Simulation summary

With r2SCANh, we obtain for Mg18Zn8TiO27 (space group R-3m) a theoretical band gap of 0.61 eV.
Calculations on triclinic YAl7Si16O40(O2)4 (space group P1, triclinic) with DFT-HSE06 yield a theoretical band gap of 5.44 eV.
Calculations on orthorhombic Cs10AsPS8Cl4 (space group Imm2, orthorhombic) with HSEsol yield a theoretical band gap of 3.32 eV.
With DFT-HSE06, we obtain for monoclinic Ag2CdSnSeS3 (space group Cm, monoclinic) a theoretical band gap of 1.12 eV.
With r2SCAN+rVV10, we obtain for cubic In5Se8 (space group F-43m, cubic) (spin-unpolarized) a theoretical band gap of 0.00 eV.
When MgGeP2 (sphalerite, F-43m) is measured, the band gap is 2.0 eV. Calculations on tetragonal MgGeP2 (space group I-42d, tetragonal) (start: r²SCAN) with GW (G0W0@r2SCAN) yield a theoretical band gap of 2.31 eV.
Measurements on SrHfO3 (Pnma) find a band gap of 6.1 eV (film, spectroscopic ellipsometry). With DD-RSH-CAM with spin-orbit coupling, we obtain for orthorhombic perovskite SrHfO3 (space group Pnma, orthorhombic) a theoretical band gap of 7.18 eV.
Calculations on Sr2Zn2As3 (space group C2/m) with DFT-r2SCAN yield a theoretical band gap of 0.34 eV.
Calculations on monoclinic Pb3TiO5 (space group P21, monoclinic) with G0W0 with spin-orbit coupling yield a theoretical band gap of 3.88 eV.
Calculations on rhombohedral Ca3UO6 (space group R-3, rhombohedral) with DFT-HSE06 yield a theoretical band gap of 4.16 eV.
With DD-RSH-CAM with spin-orbit coupling, we obtain for monoclinic Ag2ZnSiTeSe3 (space group Cm, monoclinic) a theoretical band gap of 1.44 eV.
Experimentally, MgTa2O6 (P42/mnm) has a band gap of 4.28 eV (absorption edge in optical transmission). Calculations on MgTa2O6 (space group P42/mnm) with G0W0 with spin-orbit coupling yield a theoretical band gap of 4.79 eV.
Calculations on monoclinic RbGaSe2 (space group C2/c, monoclinic) with DFT-HSE06 yield a theoretical band gap of 3.37 eV.
When LaCuOTe (P4/nmm) is measured, the band gap is 2.3 eV (ZrCuSiAs type, direct). With DD-r2SCANH with spin-orbit coupling, we obtain for tetragonal LaCuOTe (space group P4/nmm, tetragonal) a theoretical band gap of 2.12 eV.
With r2SCAN+rVV10, we obtain for CaBiO2Cl (space group P21/m) a theoretical band gap of 3.91 eV.
With G0W0 with spin-orbit coupling, we obtain for monoclinic Ag2HgSiSeS3 (space group Cm, monoclinic) a theoretical band gap of 1.41 eV.